HSE predicts that SrLi2Na2P2 (space group #166) has a calculated E_gap of 1.79 eV.

r²SCAN predicts that Sr4FeAlO8 (space group P4/mmm) has a calculated E_gap of 0.00 eV.

GGA-PBE gives Bi2MgBa3 (space group #139) a calculated E_gap of 0.00 eV.

HSE gives BiAgSiTe4 (space group #82) a calculated E_gap of 0.00 eV.

GGA-PBE gives SnCr2O6 (space group #136) a calculated E_gap of 0.00 eV.

HSE predicts that KGe3AsS5 (space group P1) has a calculated E_gap of 2.14 eV.

r²SCAN predicts that Fe2Na4O5 (space group #2) has a calculated E_gap of 2.27 eV.

HSE gives ZnBaGeO4 (space group #173) a calculated E_gap of 4.81 eV.

r²SCAN gives Pt2PaLu (space group #225) a calculated E_gap of 0.00 eV.

r²SCANh predicts that SrAl2Ge2 (space group P-3m1) has a calculated E_gap of 0.17 eV.

r²SCAN gives Tl2AgGaF6 (space group R-3m) a calculated E_gap of 3.60 eV.

In the lab, La2O3 (P-3m1) shows a band gap of 5.5 eV. r²SCANh gives La2O3 (space group #167) a calculated E_gap of 5.01 eV.

r²SCAN+U predicts that HgMnV2O6 (space group I4/mmm) has a calculated E_gap of 2.02 eV.

In the lab, PtLi2O3 (C2/m) shows a band gap of 2.3 eV (UV-visible reflectance). DD-r²SCANH with spin-orbit coupling predicts that PtLi2O3 (space group #12) has a calculated E_gap of 4.25 eV.

r²SCAN+rVV10 predicts that Te2S7 (space group C2) has a calculated E_gap of 1.48 eV.

HSE predicts that V2CsAsO8 (space group #147) has a calculated E_gap of 4.23 eV.

GGA-PBE gives BaScBO6C (space group #161) a calculated E_gap of 4.11 eV.

HSE gives Sc5Lu7O18 (space group #14) a calculated E_gap of 6.43 eV.

r²SCANh predicts that Li6O4 (space group #164) has a calculated E_gap of 5.25 eV.

HSE gives InPtNb (space group #216) a calculated E_gap of 1.02 eV.

HSE gives Bi2TlO4I (space group #123) a calculated E_gap of 2.17 eV.

r²SCAN gives Th13Co8Au6Pb13 (space group R3) a calculated E_gap of 0.35 eV.

HSE gives NaKS2O7 (space group #5) a calculated E_gap of 7.15 eV.

evGW0 gives MoSBr (space group F-43m) a calculated E_gap of 1.86 eV.